First-principles data

Compound, Space group, System, Method, Result, observed
NdBi2O4Cl, "P4/mmm, #123", -, HSE06, "κ_L along the highest-κ_L direction (BTE, HSE06, 300 K) 6.54 W/(m·K)", -
Cu2SiSe3, "Cc, #9", -, HSE06, "κ_L along the highest-κ_L direction (BTE, HSE06, 300 K) 2.30 W/(m·K)", -
CdGaSbTe, "R3m, #160", -, HSE06, "κ_L along the highest-κ_L direction (BTE, HSE06, 300 K) 8.85 W/(m·K)", -
CuGeAsTe, "I2_12_12_1, #24", temperature: 300, HSE06, "κ_L along the highest-κ_L direction (BTE, HSE06, 300 K) 7.84 W/(m·K); isotropic average of κ_l at room temperature in the absence of isotopic disorder (HSE06 Boltzmann transport calculation) 7.48 W/(m·K); four-phonon scattering fraction for heat-carrying phonons at room temperature (BTE, HSE06) 9.3 %; mean free path above which phonons carry half of the heat at room temperature (Boltzmann transport, HSE06) 107.5 nm; phonon thermal conductivity along a at room temperature from the BTE with HSE06 force constants 7.84 W/(m·K); lattice thermal conductivity along the b axis at room temperature from the Boltzmann transport equation with HSE06 7.27 W/(m·K)", -
Al2Ge2O7, C2/c, -, HSE06, "κ_L along the highest-κ_L direction (BTE, HSE06, 300 K) 13.09 W/(m·K)", -
beta-Lu2Si2O7, -, temperature: 300, HSE06, "κ_L along the highest-κ_L direction (BTE, HSE06, 300 K) 11.82 W/(m·K); isotropic average of κ_l at room temperature in the absence of isotopic disorder (HSE06 Boltzmann transport calculation) 9.96 W/(m·K); four-phonon scattering fraction for heat-carrying phonons at room temperature (BTE, HSE06) 9.0 %; mean free path above which phonons carry half of the heat at room temperature (Boltzmann transport, HSE06) 73.4 nm; phonon thermal conductivity along a at room temperature from the BTE with HSE06 force constants 11.40 W/(m·K); lattice thermal conductivity along the b axis at room temperature from the Boltzmann transport equation with HSE06 7.78 W/(m·K)", thermal conductivity = 4.4 W/(m K) (295 K)
ordered Mg0.5Zn0.5SiP2, "I-4, #82", -, HSE06, "κ_L along the highest-κ_L direction (BTE, HSE06, 300 K) 19.57 W/(m·K)", -
ZnTe, F-43m, temperature: 300, HSE06, "κ_L along the highest-κ_L direction (BTE, HSE06, 300 K) 17.29 W/(m·K); isotropic average of κ_l at room temperature in the absence of isotopic disorder (HSE06 Boltzmann transport calculation) 17.95 W/(m·K); four-phonon scattering fraction for heat-carrying phonons at room temperature (BTE, HSE06) 19.2 %; mean free path above which phonons carry half of the heat at room temperature (Boltzmann transport, HSE06) 346.6 nm; phonon thermal conductivity along a at room temperature from the BTE with HSE06 force constants 17.29 W/(m·K); lattice thermal conductivity along the b axis at room temperature from the Boltzmann transport equation with HSE06 17.29 W/(m·K)", "thermal conductivity = 0.18 W/(cm K) (300 K, lattice part)"